DFT results

compound & symmetry & case & method & remark & result & measured \\
\hline
3R-WS2 & R3m & +1.2% uniaxial strain along [11-20] & DFT-LDA & - & atomic volume 16.9 Å³ per atom & unstrained WS2 (R3m): volume 17.74 Å³/atom (diffraction) \\
tetragonal YCuInGa4 & P4/mmm, No. 123 & - & HSE & doubtful: differences from other cells or methods may come from unequal k-meshes, smearings or other settings & near-Fermi-level density of states (DOS, window half-width ≈ 0.2 eV) 0.325 states/eV per atom & - \\
Mn$_{2}$GeSe$_{4}$ & Cmmm & - & optB86b-vdW & not the ground state & near-Fermi-level density of states (DOS, window half-width ≈ 0.2 eV) 0.402 states/eV per atom; maximum local spin moment 3.977 μ_B & - \\
intermetallic BaNi$_{2}$Cu$_{3}$ & P6/mmm & - & WC & - & near-Fermi-level density of states (DOS, window half-width ≈ 0.2 eV) 0.484 states/eV per atom & - \\
intermetallic Ru$_{2}$CuAl$_{3}$ & Cmmm & at 2.5 GPa & HSE & - & minimum optical phonon frequency ω$_{min}$ at the Γ point (imaginary modes negative) 151.8 1/cm & - \\
Ag2InBS4 & I-4 & +2% biaxial strain in the (001) plane & WC & - & atomic volume 19.8 Å³ per atom & - \\
manganese zinc carbide (Mn$_{3}$ZnC) & Pm$\bar{3}$m & -1.2% biaxial strain in the (110) plane & HSE & - & minimum optical phonon frequency ω$_{min}$ at the Γ point (imaginary modes negative) 139.9 1/cm & - \\
gallium aluminum antimonide (GaAlSb$_{2}$) & Pmm2 & - & r²SCAN & - & atomic volume 29.2 Å³ per atom & - \\